Computed values

When tetragonal ZnCd$_{4}$Se$_{5}$ [#119] (+0.8% uniaxial strain along [001]) is calculated with PBEsol, the hole effective mass (harmonic mean over directions) is 0.144 mₑ, the E$_{strain}$ is 0.127 meV atom⁻¹ and the σ$_{uniaxial}$ (tensile > 0) is 0.235 GPa.
When MoOS [F-43m] is calculated with PBE, the volume is 14.1 Å^3/atom.
When LiNbO3-type manganese titanate (-0.75% biaxial strain in the (0001) plane) is calculated with PBEsol, the largest single-site spin moment (m$_{max}$) is 4.031 μ_B, the E$_{strain}$ is 1.286 meV atom⁻¹ and the mean in-plane normal stress in the tension-positive convention is -2.313 GPa. As measured, unstrained MnTiO3 (R3c) has an ordered moment of 3.9 μB (for Mn, at 2 K, by neutron diffraction).
When Mg2Zn3O5 [R3m] (at 4.5 GPa) is calculated with PBEsol, the volumetric change is -3.062 %.
We ran PBE on CoCu2Al [P2/m] and found that its calculated density is 7.343 g/cm^3, its mean NN distance is 2.482 Å, its a is 4.071 Å, its unit-cell parameter b is 2.838 Å, its length of lattice vector c is 4.226 Å and its β (conventional cell) is 99.46 °.
When tetragonal IrLaGe$_{3}$ [#107] (+2% biaxial strain in the (001) plane) is calculated with PBEsol, the volume is 20.0 Å^3/atom.
When orthorhombic SiGe$_{3}$O$_{8}$ [#71] (+1.5% biaxial strain in the (001) plane) is calculated with PBEsol, the calculated E$_{g}$ is 1.87 eV.
When NiGe [P63/mmc] is calculated with LDA, the density of states N(E) averaged over approximately E$_{F}$ ± 0.2 eV is 0.448 states/eV per atom, the avg. Fermi velocity v$_{F}$ is 7.117 10⁵ m/s and the energy relative to the Pnma phase is 31.14 meV atom⁻¹.
We ran PBEsol on hexagonal VC (vanadium carbide) [#187] (+2% biaxial strain in the (0001) plane) and found that its a is 2.862 Å, its length of lattice vector c is 2.628 Å, its calculated density is 5.609 g/cm^3, its mean NN distance is 2.111 Å, its shortest center-to-vertex distance in the C coordination polyhedron is 2.111 Å and its distance from carbon to the furthest atom in its first coordination sphere is 2.111 Å. When unstrained VC (NaCl type, Fm-3m) is measured, the density is 5.81 g/cm³ (theoretical (from lattice)).
When α-manganese telluride is calculated with LDA, the avg. Fermi velocity v$_{F}$ is 2.897 10⁵ m/s and the largest single-site spin moment (m$_{max}$) is 3.944 μ_B. When it is measured, the ordered moment is 5 μB (NiAs type, for Mn).
When trigonal AlInAsSb [#156] (-0.5% uniaxial strain along [11-20]) is calculated with PET-OMat-S+D3(BJ) (machine-learned potential), the E$_{strain}$ is 0.151 meV atom⁻¹ and the σ$_{uniaxial}$ (tensile > 0) is -0.315 GPa.
When tetragonal Ti$_{2}$ZrHfO$_{8}$ [#82] (-2.4% biaxial strain in the (001) plane) is calculated with PBE, the a is 4.867 Å, the length of lattice vector c is 10.74 Å, the calculated density is 6.441 g/cm^3, the mean NN distance is 1.886 Å, the shortest center-to-vertex distance in the O coordination polyhedron is 1.840 Å and the distance from oxygen to the furthest atom in its first coordination sphere is 1.843 Å.
When tetragonal Pb$_{4}$SnGe$_{5}$ [#82] is calculated with PET-OMAD-S (machine-learned potential), the ΔH$_{f}$ is 0.22 eV per atom.
We ran LDA on tetragonal MgB$_{2}$H$_{8}$ [#102] and found that its CBM effective mass is 0.51 mₑ.
When orthorhombic Ni$_{3}$PtGe$_{4}$ [#65] (at 6 GPa) is calculated with PET-OMat-S (machine-learned potential), the volume is 13.4 Å^3/atom.
We ran PBE on orthorhombic Si$_{2}$P$_{2}$O [#36] (remark: doubtful: it includes the strain energy of another functional's geometry) and found that its ΔH$_{f}$ is -0.79 eV per atom.
When trigonal AlGa$_{2}$As$_{2}$Sb [#156] is calculated with PET-OMat-S (machine-learned potential), the volume is 25.7 Å^3/atom.
When BiTaTe4 [P-6m2] (-2.25% uniaxial strain along [11-20], other dimensions held) is calculated with rev-vdW-DF2, the density of states N(E) averaged over approximately E$_{F}$ ± 0.2 eV is 0.865 states/eV per atom, the E$_{strain}$ is 1.820 meV atom⁻¹ and the σ$_{uniaxial}$ (tensile > 0) is -0.719 GPa.
When orthorhombic Al$_{7}$Ru$_{2}$Nb$_{3}$ [#69] (-1.5% biaxial strain in the (100) plane) is calculated with PBEsol, the volume is 15.0 Å^3/atom.
When rhombohedral Al$_{2}$S$_{3}$ (aluminum sulfide) [#167] is calculated with PBE (remark: without LO-TO splitting), the highest phonon wavenumber at q = 0 (without LO–TO splitting) is 394 cm-1.
We ran PBEsol on tetragonal CrSO$_{6}$ [#139] (at 7.5 GPa) (remark: doubtful) and found that its density of states N(E) averaged over approximately E$_{F}$ ± 0.4 eV is 0.489 states/eV per atom.
We ran LDA on hexagonal Mn$_{2}$SeTe [#187] (-1% biaxial strain in the (11-20) plane) and found that its avg. Fermi velocity v$_{F}$ is 3.269 10⁵ m/s, its largest single-site spin moment (m$_{max}$) is 4.113 μ_B, its E$_{strain}$ is 1.561 meV atom⁻¹ and its mean in-plane normal stress in the tension-positive convention is -1.194 GPa.
When tetragonal CrNbN$_{2}$ [#123] (-3% uniaxial strain along [100]) is calculated with PBEsol (remark: doubtful), the E$_{strain}$ is 11.54 meV atom⁻¹.
When BaSrTi2O6 [Amm2] (-1.5% uniaxial strain along [001]) is calculated with rigid-ion Morse (force field) (remark: doubtful), the E$_{strain}$ is 2.261 meV atom⁻¹ and the σ$_{uniaxial}$ (tensile > 0) is -3.878 GPa.